First-principles data

PET-OMat, harmonic (on a structure that the potential relaxed and DFT didn't) gives Sr3Cu2Fe2O5S2 (I4/mmm) a lowest Γ-point optical phonon frequency from a machine-learned potential (negative if imaginary) of 56 cm^-1, a ML-potential frequency of the top Gamma-point phonon excluding the LO shift of 692 cm^-1, a minimum phonon frequency over cell-doubling q-points with a machine-learned interatomic potential (negative values denote imaginary frequencies) of 33 cm^-1, a frequency of the most unstable phonon mode with a machine-learned interatomic potential (negative, or 0 if all modes are stable) of 0 cm^-1, an upper limit of the phonon spectrum predicted by an ML potential of 712 cm^-1 and a ⟨ωph⟩ (ML potential) of 228 cm^-1.
PET-OMat, harmonic (on a structure that the potential relaxed and DFT didn't) gives orthorhombic ferrous titanate (FeTiO3) (Immm, no. 71) a lowest Γ-point optical phonon frequency from a machine-learned potential (negative if imaginary) of -144 cm^-1, a ML-potential frequency of the top Gamma-point phonon excluding the LO shift of 710 cm^-1, a minimum phonon frequency over cell-doubling q-points with a machine-learned interatomic potential (negative values denote imaginary frequencies) of -138 cm^-1, a frequency of the most unstable phonon mode with a machine-learned interatomic potential (negative, or 0 if all modes are stable) of -144 cm^-1 and an upper limit of the phonon spectrum predicted by an ML potential of 747 cm^-1. Experiment gives FeTiO3 (ilmenite, R-3) a highest zone-centre phonon of 681.7 cm⁻¹ (300 K, Raman spectroscopy).
a learned potential, harmonic, on a structure that the potential relaxed and DFT didn't gives Cd2V2O7 (P-31m) a lowest Γ-point optical phonon frequency from a machine-learned potential (negative if imaginary) of 52 cm^-1, a ML-potential frequency of the top Gamma-point phonon excluding the LO shift of 926 cm^-1, a minimum phonon frequency over cell-doubling q-points with a machine-learned interatomic potential (negative values denote imaginary frequencies) of 27 cm^-1, a frequency of the most unstable phonon mode with a machine-learned interatomic potential (negative, or 0 if all modes are stable) of 0 cm^-1, an upper limit of the phonon spectrum predicted by an ML potential of 1050 cm^-1 and a ⟨ωph⟩ (ML potential) of 365 cm^-1.
PET-OMat, harmonic, on a structure that the potential relaxed and DFT didn't predicts that Ba2NiMnO6 (R-3m) has a lowest Γ-point optical phonon frequency from a machine-learned potential (negative if imaginary) of 71 cm^-1, a ML-potential frequency of the top Gamma-point phonon excluding the LO shift of 588 cm^-1, a minimum phonon frequency over cell-doubling q-points with a machine-learned interatomic potential (negative values denote imaginary frequencies) of 38 cm^-1, a frequency of the most unstable phonon mode with a machine-learned interatomic potential (negative, or 0 if all modes are stable) of 0 cm^-1, an upper limit of the phonon spectrum predicted by an ML potential of 600 cm^-1 and a ⟨ωph⟩ (ML potential) of 286 cm^-1.
PET-OMat, harmonic (on a structure that the potential relaxed and DFT didn't) predicts that orthorhombic PuCsO4 (Pmmm, no. 47) has a lowest Γ-point optical phonon frequency from a machine-learned potential (negative if imaginary) of -15 cm^-1, a ML-potential frequency of the top Gamma-point phonon excluding the LO shift of 842 cm^-1, a minimum phonon frequency over cell-doubling q-points with a machine-learned interatomic potential (negative values denote imaginary frequencies) of -314 cm^-1, a frequency of the most unstable phonon mode with a machine-learned interatomic potential (negative, or 0 if all modes are stable) of -314 cm^-1 and an upper limit of the phonon spectrum predicted by an ML potential of 842 cm^-1.
PET-MAD, harmonic (on a structure that the potential relaxed and DFT didn't) gives orthorhombic SnY2Se5 (Pbam, no. 55) a lowest Γ-point optical phonon frequency from a machine-learned potential (negative if imaginary) of 60 cm^-1, a ML-potential frequency of the top Gamma-point phonon excluding the LO shift of 231 cm^-1, a minimum phonon frequency over cell-doubling q-points with a machine-learned interatomic potential (negative values denote imaginary frequencies) of 32 cm^-1, a frequency of the most unstable phonon mode with a machine-learned interatomic potential (negative, or 0 if all modes are stable) of 0 cm^-1, an upper limit of the phonon spectrum predicted by an ML potential of 231 cm^-1 and a ⟨ωph⟩ (ML potential) of 133 cm^-1.
a learned potential, harmonic, on a structure that the potential relaxed and DFT didn't predicts that CaSO4 (I41/amd) has a lowest Γ-point optical phonon frequency from a machine-learned potential (negative if imaginary) of 87 cm^-1, a ML-potential frequency of the top Gamma-point phonon excluding the LO shift of 1177 cm^-1, a minimum phonon frequency over cell-doubling q-points with a machine-learned interatomic potential (negative values denote imaginary frequencies) of 61 cm^-1, a frequency of the most unstable phonon mode with a machine-learned interatomic potential (negative, or 0 if all modes are stable) of 0 cm^-1, an upper limit of the phonon spectrum predicted by an ML potential of 1287 cm^-1 and a ⟨ωph⟩ (ML potential) of 509 cm^-1. In the lab, CaSO4 (Cmcm) shows a highest zone-centre phonon of 1160 cm⁻¹ (Raman).
PET-MAD, harmonic (on a structure that the potential relaxed and DFT didn't) gives LiAgCl2 (P63mc) a lowest Γ-point optical phonon frequency from a machine-learned potential (negative if imaginary) of 35 cm^-1, a ML-potential frequency of the top Gamma-point phonon excluding the LO shift of 361 cm^-1, a minimum phonon frequency over cell-doubling q-points with a machine-learned interatomic potential (negative values denote imaginary frequencies) of 20 cm^-1, a frequency of the most unstable phonon mode with a machine-learned interatomic potential (negative, or 0 if all modes are stable) of 0 cm^-1, an upper limit of the phonon spectrum predicted by an ML potential of 361 cm^-1 and a ⟨ωph⟩ (ML potential) of 139 cm^-1.
PET-MAD, harmonic (on a structure that the potential relaxed and DFT didn't) gives trigonal SnBiAgSe3 (P3m1, no. 156) (element: Ag) a lowest Γ-point optical phonon frequency from a machine-learned potential (negative if imaginary) of 44 cm^-1, a ML-potential frequency of the top Gamma-point phonon excluding the LO shift of 167 cm^-1, a minimum phonon frequency over cell-doubling q-points with a machine-learned interatomic potential (negative values denote imaginary frequencies) of 13 cm^-1, a frequency of the most unstable phonon mode with a machine-learned interatomic potential (negative, or 0 if all modes are stable) of 0 cm^-1, an upper limit of the phonon spectrum predicted by an ML potential of 171 cm^-1 and a ⟨ωph⟩ (ML potential) of 87 cm^-1.
PET-MAD, harmonic, on a structure that the potential relaxed and DFT didn't gives orthorhombic Cd2Tl2Te3 (Cmc21, no. 36) a lowest Γ-point optical phonon frequency from a machine-learned potential (negative if imaginary) of 20 cm^-1, a ML-potential frequency of the top Gamma-point phonon excluding the LO shift of 147 cm^-1, a minimum phonon frequency over cell-doubling q-points with a machine-learned interatomic potential (negative values denote imaginary frequencies) of 11 cm^-1, a frequency of the most unstable phonon mode with a machine-learned interatomic potential (negative, or 0 if all modes are stable) of 0 cm^-1, an upper limit of the phonon spectrum predicted by an ML potential of 153 cm^-1 and a ⟨ωph⟩ (ML potential) of 77 cm^-1.
a learned potential, harmonic, on a structure that the potential relaxed and DFT didn't predicts that rhombohedral CdLiKS2 (R3m, no. 160) has a lowest Γ-point optical phonon frequency from a machine-learned potential (negative if imaginary) of 18 cm^-1, a ML-potential frequency of the top Gamma-point phonon excluding the LO shift of 410 cm^-1, a minimum phonon frequency over cell-doubling q-points with a machine-learned interatomic potential (negative values denote imaginary frequencies) of 9 cm^-1, a frequency of the most unstable phonon mode with a machine-learned interatomic potential (negative, or 0 if all modes are stable) of 0 cm^-1, an upper limit of the phonon spectrum predicted by an ML potential of 423 cm^-1 and a ⟨ωph⟩ (ML potential) of 198 cm^-1.
PET-MAD, harmonic (on a structure that the potential relaxed and DFT didn't) gives Li3PdGe (P63mc) a lowest Γ-point optical phonon frequency from a machine-learned potential (negative if imaginary) of 27 cm^-1, a ML-potential frequency of the top Gamma-point phonon excluding the LO shift of 480 cm^-1, a minimum phonon frequency over cell-doubling q-points with a machine-learned interatomic potential (negative values denote imaginary frequencies) of 17 cm^-1, a frequency of the most unstable phonon mode with a machine-learned interatomic potential (negative, or 0 if all modes are stable) of 0 cm^-1, an upper limit of the phonon spectrum predicted by an ML potential of 489 cm^-1 and a ⟨ωph⟩ (ML potential) of 235 cm^-1.